* orthorhombic barium lead oxide, under uniaxial strain of -1.5% in the [100] direction: PBE elastic strain energy 1.761 meV/atom, σ_uniaxial (tensile > 0) -2.196 GPa
* PdCoOS [R3m]: PBEsol unit cell dimension a 3.016 Å, length of lattice vector c 19.07 Å, crystal density 7.076 g/cm^3, ⟨dNN⟩ 2.016 Å, minimum first-shell coordination distance d_min of O 1.979 Å, first-shell O bond distance (max.) 2.003 Å
* B2 LaMg [Pm-3m], -0.5% biaxial strain in the (110) plane: PET-OMAD-S (machine-learned potential) elastic strain energy 0.374 meV/atom, direction-averaged in-plane stress σip (positive for tension) -0.376 GPa
* iron monosilicide [Fm3̄m]: PBE (remark: not the ground state) DOS near EF (about ±0.2 eV) 1.467 states/eV per atom, mean Fermi speed 2.652 10⁵ m/s, spin polarization near EF -60.16 %, maximum atom-resolved spin moment 1.470 Bohr magnetons, total energy with respect to the P213 structure 756.8 meV/atom
* zircon-type hafnium(IV) silicate, +3.38% shear, axes [100] and [001]: PBE elastic strain energy 4.155 meV/atom, stress in shear 3.546 GPa
* ordered Hf₀.₅Zr₀.₅Se₂ [P2₁/m], under uniaxial strain of -3% in the [100] direction: SevenNet-l3i5 (machine-learned potential) cell volume per atom 23.1 Å³/atom
* ordered Mg₀.₂₅Cd₀.₂₅Zn₀.₅O [P3m1], -1% isotropic strain within the (0001) plane: PBE directionally averaged hole effective mass (harmonic mean) 0.502 m_0, elastic strain energy 1.640 meV/atom, direction-averaged in-plane stress σip (positive for tension) -1.819 GPa
* ordered K₀.₅Li₀.₅AuS [Amm2]: r²SCAN+D3(BJ)-ATM (remark: without LO-TO splitting) top zone-centre optical mode 338 cm^-1
* CoPd₂Au₂Cu [Pm]: PBEsol (remark: doubtful: it includes the strain energy of another functional's geometry) ΔEf 0.11 eV atom⁻¹
* GeSi₆C₇ [R3m], keeping the SnSi₆C₇ lattice: PBEsol ⟨dNN⟩ 1.925 Å, average nearest-neighbor distance at the 4-coordinate Ge site 1.972 Å
* YScAlN3 [P3m1]: PBE ΔEf -1.46 eV atom⁻¹
* MnFe₄ [I4/mmm], +2% isotropic strain within the (001) plane: WC (remark: doubtful) calculated VBM–CBM gap 0.00 eV
* ordered Sn₀.₅Ge₀.₂₅Si₀.₂₅O₂ [P2/m]: PBEsol minimum optical phonon frequency ω_min at the Γ point (imaginary modes negative) 124.5 cm^-1, average electronic part of the relative permittivity 4.336, n_avg (long-wavelength limit, mean over directions) 2.082
* fluorite ceric oxide, +1% isotropic strain within the (001) plane: PBEsol minimum optical phonon frequency ω_min at the Γ point (imaginary modes negative) 268.0 cm^-1, average electronic part of the relative permittivity 7.887, n_avg (long-wavelength limit, mean over directions) 2.808; vs experiment: unstrained CeO2 (fluorite, Fm-3m): electronic permittivity 5.31, refractive index 2.2 (infrared)
* ordered Ge₀.₅Si₀.₅C [P4̄m2], -2.25% equibiaxial strain in (001), other strain components zero: PBE+D3 conduction-band effective mass 0.29 m_0
* ordered Mg₀.₆₂₅Cd₀.₃₇₅S [P4̄]: PBEsol unit cell dimension a 5.710 Å, length of lattice vector c 11.44 Å, crystal density 3.183 g/cm^3, ⟨dNN⟩ 2.458 Å, minimum first-shell coordination distance d_min of S 2.441 Å, first-shell S bond distance (max.) 2.528 Å
* SnSi₆Ge₇ [R3]: PBE0@PBE calculated VBM–CBM gap 1.73 eV
* AlPO4 [I-4], -0.75% biaxial strain in the (001) plane: MACE-MPA-0 (machine-learned potential) cell volume per atom 16.2 Å³/atom; vs experiment: unstrained AlPO4 (I-4): volume 12.94 Å³/atom (diffraction)
* ordered Mg₀.₂₅Zn₀.₇₅S [P3m1]: HSE06@PBE calculated VBM–CBM gap 3.52 eV; vs experiment: Mg0.25Zn0.75S (alloy, P63mc): band gap 3.95 eV (film, 300 K, optical transmission)
* bismuth sulphide, two-dimensional structure, biaxially strained in plane by +1%: WC conduction-band effective mass 0.15 m_0
* Ni4GeSi [P-6m2], at 7.5 GPa: PBEsol relative volume change -3.224 %
* WMo [Cmmm], +2% biaxial strain in the (100) plane: PET-OMat-S (machine-learned potential) minimum optical phonon frequency ω_min at the Γ point (imaginary modes negative) 134.3 cm^-1
* TaMn2 [P63/mmc]: PBE DOS near EF (about ±0.4 eV) 1.402 states/eV per atom
* ordered Ba₀.₅Ca₀.₅Zr₀.₅Ti₀.₅O₃ [F4̄3m]: PBEsol ΔEf -3.25 eV atom⁻¹